Ag5Cu3 in P2/m by EAM (force field) -> Voigt–Reuss–Hill shear modulus 29.84 GPa, isotropic Young's modulus in the Voigt–Reuss–Hill (VRH) scheme 82.41 GPa, Poisson's ratio νH in the Hill approximation 0.381, longitudinal wave speed cL in a polycrystal 3.977 km s⁻¹, S-wave velocity of the polycrystalline material 1.744 km s⁻¹, Debye characteristic temperature from elastic data 235.4 K
bcc rhodium by r2SCAN-L (remark: doubtful: it includes the strain energy of another functional's geometry) -> energy relative to the face-centred cubic (fcc) structure 319.3 meV atom⁻¹
C2H6Zn in P21/c by HSE06+D3 (remark: doubtful) -> electron effective mass 1.35 m0
AsBi3Rh4Ti4 in P-43m by r2SCAN -> mh* (harmonic average over directions) 0.556 m0, 50th-percentile optical transition energy 2.793 eV
Co2Pt2Ni3 in C2/m, +0.8% uniaxial strain along [010] by LDA -> average DOS within approximately ±0.2 eV of the Fermi level 1.171 states/eV per atom, spin polarization near EF -59.05 %, largest local spin magnetic moment μ_spin 1.701 Bohr magnetons
As5Ga5In2Sb2 in R3m by PBEsol -> volume per atom 26.0 Å3/atom
Ni2In-type MnFeGe in P63/mmc by LDA (remark: doubtful: it includes the strain energy of another functional's geometry) -> formation energy per atom 0.07 eV/atom
Au2S4SiZn in Pc by PBEsol -> calculated smallest valence-to-conduction band gap at the same k-point 2.050 eV
HfPt2S2Se4 in P-3m1, lattice fixed to that of TiPt2S2Se4 by r2SCAN+D3(BJ) (remark: doubtful: the gap is so narrow that the bands may be crossed or inverted) -> calculated band gap Eg 0.06 eV
IrPt3W4 in Fmm2, under uniaxial strain of -1.6% in the [010] direction by PET-OMat-S (machine-learned potential) -> strain-induced change in total energy 6.155 meV atom⁻¹, longitudinal stress in uniaxial tension (+) or compression (−) -8.013 GPa
AgAl5CuPt in P4mm, under uniaxial strain of -0.75% in the [001] direction by PBEsol -> volume per atom 14.9 Å3/atom
C10H8N2O2Te in P-1 by mBEEF (remark: doubtful) -> mh* (harmonic average over directions) 1.986 m0
Al6Cu3Pt in P3m1, +2.4% (0001) biaxial strain by PBEsol -> volume per atom 15.5 Å3/atom
C16H22Br6F2N2Sn in P-1 by r2SCAN+D3(BJ) -> volume per atom 12.3 Å3/atom; vs experimental value: volume 12.91 Å³/atom (296 K, diffraction)
Nb5W2 in R-3m by PET-MAD-S 1.6 (machine-learned potential) -> volume per atom 17.5 Å3/atom
MgWCo4Ga2 in P4/mmm by PBEsol (remark: doubtful: two programs disagree under PBEsol) -> refractive index n (λ = 589 nm) 3.553, imaginary refractive index (589 nm) 2.536
Se5Sn4Te3Zn4 in Cmm2, ordering with Cmm2 symmetry, 42% of pairs unlike by BEEF-vdW -> calculated band gap Eg 0.00 eV
Cu5MnSb in P4/mmm by PBEsol+SOC -> net magnetization 0.58 μB per atom
AsMo3P2 in R32, ordering with R32 symmetry, 67% of pairs unlike by PET-MAD-S 1.6 (machine-learned potential) -> volume per atom 15.0 Å3/atom
Ag5Sr in F-43m by r2SCAN -> Poisson's ratio νH in the Hill approximation 0.403, longitudinal wave speed cL in a polycrystal 3.280 km s⁻¹, S-wave velocity of the polycrystalline material 1.325 km s⁻¹, Debye characteristic temperature from elastic data 162.2 K
C4H5IN2O in P-1, biaxially strained by -4.5% in the (010) plane, cell otherwise fixed by rVV10 (remark: doubtful) -> electron effective mass 1.27 m0
AgCu4Ir in P3m1, under uniaxial strain of +3% in the [11-20] direction by LDA -> calculated band gap Eg 0.00 eV
Hf2S7SeZr2 in Cm by MACE-MPA-0 (machine-learned potential) -> volume per atom 24.2 Å3/atom
CsGeSb in P63mc by PBEsol -> formation energy per atom -0.25 eV/atom
AsCoO4 in P2/m by r2SCAN (remark: doubtful: it includes the strain energy of another functional's geometry) -> formation energy per atom -1.29 eV/atom
H2KO3PSe in Cm, sheared by +3.6% between the [100] and [010] axes by HSE06@PBE -> calculated smallest valence-to-conduction band gap at the same k-point 5.139 eV
Al3CaNiO7 in Cmme by r2SCAN -> largest local spin magnetic moment μ_spin 0.990 Bohr magnetons
In4AlP5 in I-4m2 by HSE06 -> calculated band gap Eg 1.80 eV; vs experimental value: Al0.2In0.8P (P63mc): band gap 1.8 eV (nanostructure, 300 K, broad cathodoluminescence peak assigned to the shell)
MnO4Zr in P21/c by HSE06 -> net magnetization 0.00 μB per atom
CuSiY in P4/nmm, at p = 6 GPa by PBEsol -> volume per atom 17.0 Å3/atom; vs experimental value: CuSiY (P63/mmc) at ambient pressure: volume 18.49 Å³/atom (diffraction)
CdMg2Se4TeZn2 in Cm, ordering with R3m symmetry, 40% of pairs unlike by PBEsol -> volume per atom 26.3 Å3/atom
HfSe6TaTi in P3m1 by HSE06 -> calculated band gap Eg 0.00 eV